With DFT (PBEsol), we obtain for VTaC2 (R-3m) a volume of 9.9 Å³ per atom.
With PET-OMat-S (machine-learned potential), we obtain for Au4SnSb (P4/mmm) a volume of 20.8 Å³ per atom.
With DFT (PBEsol), we obtain for BaZn4GeSi2 (P4/mmm) a volume of 18.8 Å³ per atom.
With hybrid DFT (HSE06), we obtain for TiV2Ga3 (Cmmm) (ε_[010] = +2.4%, uniaxial) a volume of 14.4 Å³ per atom.
Calculations on Sr4MgTe5 (I4/mmm) with r2SCAN+rVV10 yield a volume of 35.1 Å³ per atom.
Calculations on LaPdZnPb2 (I-4m2) with r2SCAN+SOC yield a volume of 24.6 Å³ per atom.
Calculations on Ru2Pt (C2/c) with DFT (r2SCAN) yield a volume of 14.1 Å³ per atom.
With hybrid DFT (HSE06), we obtain for MnCo (Pmma) ((001) biaxial strain, ε = -0.5%) a volume of 9.8 Å³ per atom.
Calculations on ordered Hf0.5Zr0.5O2 (Pmmn) (2:2 superlattice) with DFT (r2SCAN) yield a volume of 11.2 Å³ per atom.
Calculations on TlGeSbBr6 (P312) with WC yield a volume of 35.1 Å³ per atom.
With hybrid DFT (HSE06), we obtain for Ta2NbW3 (Cmmm) a volume of 16.7 Å³ per atom.
With DFT (r2SCAN), we obtain for Ti2TaWC4 (P2/m) a volume of 10.4 Å³ per atom.
With r2SCAN+D3(BJ), we obtain for NbIO4F2 (P1) a volume of 14.7 Å³ per atom.
Experimentally, unstrained CdGeP2 (I-42d) has a volume of 22.15 Å³/atom (diffraction). With hybrid DFT (HSE06), we obtain for chalcopyrite cadmium germanium phosphide ((001) biaxial strain, ε = +1%) a volume of 22.7 Å³ per atom.
With DFT (PBEsol), we obtain for Zr4PdZn (Cmmm) a volume of 19.6 Å³ per atom.
With DFT (PBEsol), we obtain for CaSnF6 (C2/m) a volume of 18.7 Å³ per atom.
With hybrid DFT (HSE06), we obtain for calcium nitride (Ca3N2) (P-3m1) ((10-10) biaxial strain, ε = +2.4%) a volume of 17.6 Å³ per atom.
Calculations on ordered In0.8Al0.2Sb (R3m) with DFT (PBEsol) yield a volume of 33.5 Å³ per atom.
Calculations on Cu2GeTe3 (Cm) with DFT (r2SCAN) yield a volume of 26.8 Å³ per atom.
Calculations on ordered Mg0.5Zn0.5Se0.75S0.25 (Pc) with DFT (r2SCAN) yield a volume of 23.6 Å³ per atom.
Calculations on AgAu (Pmma) with DFT (r2SCAN) yield a volume of 17.4 Å³ per atom.
With PET-OMAD-S (machine-learned potential), we obtain for In2BiSbTe4 (P2/m) a volume of 31.2 Å³ per atom.
Calculations on Zr2TiHfO8 (Imm2) with MACE-MPA-0 (machine-learned potential) yield a volume of 12.5 Å³ per atom.
Calculations on CaAsN (P21/m) with DFT (PBEsol) yield a volume of 18.0 Å³ per atom.
Calculations on AgBiF4 (I4_1/amd) with DFT (r2SCAN) yield a volume of 15.1 Å³ per atom.
When GeO2 (P42/mnm) is measured, the volume is 9.23 Å³/atom (diffraction). Calculations on beta-cristobalite-type germania (I-42d) with PET-MAD-S 1.6+D3(BJ) (machine-learned potential) yield a volume of 15.6 Å³ per atom.
With SCAN, we obtain for Sr2RuN2 (I4/mmm) a volume of 19.2 Å³ per atom.
When InP (F-43m) is measured, the volume is 25.03 Å³/atom (diffraction). With optB86b-vdW, we obtain for B1 indium phosphide a volume of 20.9 Å³ per atom.
With hybrid DFT (HSE06), we obtain for CsCuC2 (P4/mmm) a volume of 29.0 Å³ per atom.
With PET-OMat-S (machine-learned potential), we obtain for TaSi4GeC4 (Cm) a volume of 12.8 Å³ per atom.
Calculations on SrPd2As2 (I4/mmm) with MACE-MPA-0 (machine-learned potential) yield a volume of 20.3 Å³ per atom.
With PBEsol+D3(BJ), we obtain for Rb4HCl2Br (P2/m) a volume of 32.8 Å³ per atom.